DFT results

Pt3Ir3Sr2B4 (P6/mmm) / r2SCAN / atomic volume: 14.2 Å3/atom
cubic cesium tin tribromide / HSEsol / atomic volume: 38.5 Å3/atom
SrAl2O7B2 (R32) / HSE06 / atomic volume: 14.0 Å3/atom; vs measured: volume = 13.84 Å³/atom (diffraction)
Tl5Hf2F13 (P2/m) / PBE / atomic volume: 21.9 Å3/atom
AgHgVO4 (C2) / r2SCAN / atomic volume: 14.2 Å3/atom; vs measured: volume = 14.04 Å³/atom (293 K, diffraction)
Be4Na2SiAs2 (I4/mmm) / HSEsol / atomic volume: 15.3 Å3/atom
Re3SbTe3 (P-1) / r2SCAN+rVV10 / atomic volume: 24.5 Å3/atom
CrVO5P (C2/c) / PBE / atomic volume: 11.2 Å3/atom